Computed values

[PBEsol] tetragonal ordered BaZr0.5Hf0.25Ti0.25O3 (space group No. 107): calculated max. energy gap near E_F = 2.672 eV, calculated energy gap between occupied and unoccupied states = 2.672 eV
[HSE06@PBE] WSeTe, neutral vacancy on the Se sublattice in a sheet, 36-atom simulation cell: calculated max. energy gap near E_F = 1.651 eV, calculated energy gap between occupied and unoccupied states = 1.651 eV
[mBJ] monoclinic TiS3 (space group No. 11), -1% biaxial strain in the (001) plane: calculated max. energy gap near E_F = 0.771 eV, calculated energy gap between occupied and unoccupied states = 0.771 eV; vs experiment: unstrained TiS3 (P21/m): optical gap = 1.0 eV (rounded literature value)
[HSEsol] Li2MnFeV2O8 (space group C2/m), neutral O vacancy (next to 1 Fe, 1 Li and 1 V), 42-atom cell: calculated max. energy gap near E_F = 1.653 eV, calculated energy gap between occupied and unoccupied states = 1.653 eV, net magnetic moment of the simulation cell (spin only) = 27 Bohr magnetons, largest local spin magnetic moment μ_spin = 4.050 Bohr magnetons
[AM05] triclinic Si2GeN4 (space group No. 1), Ga substituting for Ge (site 2 of 4), 1-in-4 replacement (remark: doubtful: the moment doesn't fit the electron count, so bands are partly filled on this k-mesh): calculated max. energy gap near E_F = 3.701 eV, calculated energy gap between occupied and unoccupied states = 0.000 eV
[HSE06] AlSb, Ga substituting for Al, 1-in-27 replacement: calculated max. energy gap near E_F = 1.836 eV, calculated energy gap between occupied and unoccupied states = 1.836 eV; vs experiment: undoped AlSb (sphalerite, F-43m): band gap = 1.6 eV (298 K)
[HSE06@PBE] trigonal ZnCd2SeTe2 (space group No. 156), neutral vacancy on the Te sublattice (next to 1 Cd and 3 Zn), 24-atom simulation cell: calculated max. energy gap near E_F = 1.508 eV, calculated energy gap between occupied and unoccupied states = 1.508 eV
[HSEsol] C3Si2 (space group R3m), neutral C vacancy (site 3 of 6), 40-atom cell: calculated max. energy gap near E_F = 1.469 eV, calculated energy gap between occupied and unoccupied states = 1.469 eV
[HSE06@PBE] monoclinic AlGa2As2Sb (space group No. 8), Bi substituting for Sb, 1-in-6 replacement: calculated max. energy gap near E_F = 0.971 eV, calculated energy gap between occupied and unoccupied states = 0.971 eV
[HSE06@PBE] trigonal Sn4ZrS10 (space group No. 164), neutral vacancy on the S sublattice (site 3 of 5), 45-atom simulation cell: calculated max. energy gap near E_F = 1.530 eV, calculated energy gap between occupied and unoccupied states = 1.530 eV
[HSE06] tetragonal ordered Hf0.75Zr0.25O2 (space group No. 121), neutral vacancy on the O sublattice (site 1 of 2), 24-atom simulation cell: calculated max. energy gap near E_F = 3.232 eV, calculated energy gap between occupied and unoccupied states = 2.090 eV
[HSE06@PBE] LiSiNO (space group Pca21), neutral O interstitial, 32-atom cell: calculated max. energy gap near E_F = 6.482 eV, calculated energy gap between occupied and unoccupied states = 6.482 eV
[LDA] beta-Si3N4 (space group P63/m), neutral Si vacancy, 28-atom cell (remark: doubtful: the moment doesn't fit the electron count, so bands are partly filled on this k-mesh): calculated max. energy gap near E_F = 3.337 eV, calculated energy gap between occupied and unoccupied states = 0.000 eV; vs experiment: undoped Si3N4 (amorphous): band gap = 5.0 eV (298 K)
[HSE06] BaSrTi2O6 (space group I4mm): calculated max. energy gap near E_F = 3.297 eV, calculated energy gap between occupied and unoccupied states = 3.297 eV; vs experiment: Ba0.5Sr0.5TiO3 (alloy, Pm-3m): optical gap = 3.05 eV (film, spin-coated at 5500 rpm on Si, annealed at 850 C, Tauc plot from reflectance)
[PBE0@PBE] monoclinic AlB2N3 (space group No. 8): calculated max. energy gap near E_F = 4.807 eV, calculated energy gap between occupied and unoccupied states = 4.807 eV
[PBE0@PBE] Li4NF (space group I41/a): calculated max. energy gap near E_F = 4.101 eV, calculated energy gap between occupied and unoccupied states = 4.101 eV
[PBE+U] orthorhombic ordered Zr0.5Ti0.5O2 (space group No. 26): calculated max. energy gap near E_F = 3.257 eV, calculated energy gap between occupied and unoccupied states = 3.257 eV; vs experiment: Zr0.5Ti0.5O2 (alloy, Pbcn): band gap = 3.65 eV (diffuse reflectance at room temperature)
[PBE0] trigonal Cd6S5Se (space group No. 156), Ag substituting for Cd (site 3 of 6), doped with 16.7% silver: calculated max. energy gap near E_F = 1.047 eV, calculated energy gap between occupied and unoccupied states = 0.000 eV
[HSE06@PBE] monoclinic PbPSe3 (space group No. 14): calculated max. energy gap near E_F = 2.348 eV, calculated energy gap between occupied and unoccupied states = 2.348 eV; vs experiment: band gap = 1.88 eV (monoclinic, indirect)
[r²SCAN+D3(BJ)] boehmite (HAlO2) (space group No. 36), +0.8% biaxial strain in the (010) plane: calculated max. energy gap near E_F = 6.079 eV, calculated energy gap between occupied and unoccupied states = 6.079 eV
[AM05] rhombohedral ordered Cd0.5Zn0.5SnO3 (space group No. 146), Si substituting for Sn (site 1 of 2), 1-in-8 replacement: calculated max. energy gap near E_F = 1.273 eV, calculated energy gap between occupied and unoccupied states = 1.273 eV
[PBE] tetragonal InAlZnSe4 (space group No. 82), neutral interstitial Cu atom, 35-atom simulation cell: calculated max. energy gap near E_F = 1.042 eV, calculated energy gap between occupied and unoccupied states = 0.000 eV
[PBE] tetragonal Cd3SiO5 (space group No. 129), neutral vacancy on the Cd sublattice (5-fold site), 36-atom simulation cell: calculated max. energy gap near E_F = 0.825 eV, calculated energy gap between occupied and unoccupied states = 0.000 eV
[LDA] wurtzite CdS (space group P63mc), As substituting for S, 1 in 24: calculated max. energy gap near E_F = 0.687 eV, calculated energy gap between occupied and unoccupied states = 0.000 eV; vs experiment: undoped CdS (P63mc): band gap = 2.42 eV (bulk)